Within r2SCAN meta-GGA, a neutral oxygen-site vacancy (next to 1 Mg and 3 Zn) in hexagonal ordered Mg0.5Zn0.5O in P6_3mc (32-atom cell, from the pure elements) is found to have a formation energy E_f of 4.75 eV.

Within BEEF-vdW, Ni substituting for In in CuAu-ordered CuInS2 in P-4m2 (1 in 8) (remark: doubtful: the moment doesn't fit the electron count, so bands are partly filled on this k-mesh) is found to have a total magnetic moment per cell of 1.901 Bohr magnetons and a max. atomic spin moment m_s of 1.042 Bohr magnetons.

orthorhombic CrCuO2 in Cmcm was studied in HSE06 hybrid DFT, where its calculated widest band gap in the vicinity of the Fermi level equals 3.265 eV, its calculated energy separation between the highest filled and lowest empty states equals 3.265 eV and its max. atomic spin moment m_s equals 2.577 Bohr magnetons. Experiment gives CrCuO2 (R-3m) an ordered moment of 2.8 μB (single crystal, for Cr, 5 K, neutron diffraction). Experiment gives CrCuO2 (R-3m) a band gap of 3.2 eV.

a monoclinic BiScSe3(100) slab in P2_1/m (13.0 Å film) was studied in DFT (PBEsol), where its ionisation energy equals 5.98 eV.

Within WC, a molybdenum atom occupying a ruthenium lattice site in marcasite-type N2Ru (1 in 8) is found to have a mean density of states in a window of roughly ±0.4 eV centred on E_F of 0.416 states/eV per atom.

trigonal S8Sn3Zr in P3m1 was studied in r²SCAN+rVV10 (remark: doubtful: it includes the strain energy of another functional's geometry), where its formation energy from the elements equals -0.90 eV per atom.

a trigonal BaCoLa2(10-10) slab in P-3m1 (10.5 Å film) was studied in DFT (PBEsol), where its work function φ equals 2.46 eV.

orthorhombic GeMgO4Zn in Imma was studied in HSE06 hybrid DFT (remark: doubtful: it includes the strain energy of another functional's geometry), where its formation energy from the elements equals -2.05 eV per atom.

LaAgAl4Ge2 in R-3m was studied in r2SCAN meta-GGA, where its mean density of states in a window of roughly ±0.2 eV centred on E_F equals 0.209 states/eV per atom.

Neutral phosphorus on the gallium site (site 1 of 4) in monoclinic ordered Ga0.5Al0.5P in C2 (32-atom cell, from the pure elements) was studied in DFT (PBEsol), where its formation energy E_f equals 2.51 eV.

Neutral manganese on the indium site in rhombohedral InMn2O6Ta in R3 (40-atom cell) was studied in HSE06 hybrid DFT, where its calculated energy separation between the highest filled and lowest empty states equals 2.036 eV, its total magnetic moment per cell equals 6 Bohr magnetons and its max. atomic spin moment m_s equals 4.561 Bohr magnetons.

Within DFT-LDA, the (010) surface of K2SrCd2O4 in C2/m (7.4 Å film) is found to have an electron affinity χ of 2.77 eV.

hexagonal AsMn7P3 in P-6m2 was studied in PBEsol+DMFT, where its max. long-lived d moment (PM state) equals 3.723 Bohr magnetons and its largest instantaneous d-shell moment m_inst equals 3.850 Bohr magnetons.

A 2D form of rhombohedral F2O2U in R-3m (3 layers) was studied in r²SCAN+D3(BJ), where its energy of cleavage equals 0.21 J m-2.

Within TM, Ag substituting for Au in V5Au in Cmmm (1 in 4) (remark: doubtful: it includes the strain energy of another functional's geometry) is found to have an energy of substitution of 1.11 eV.

Within GAM, InSb-IV in Cmcm is found to have a mean density of states in a window of roughly ±0.4 eV centred on E_F of 0.358 states/eV per atom.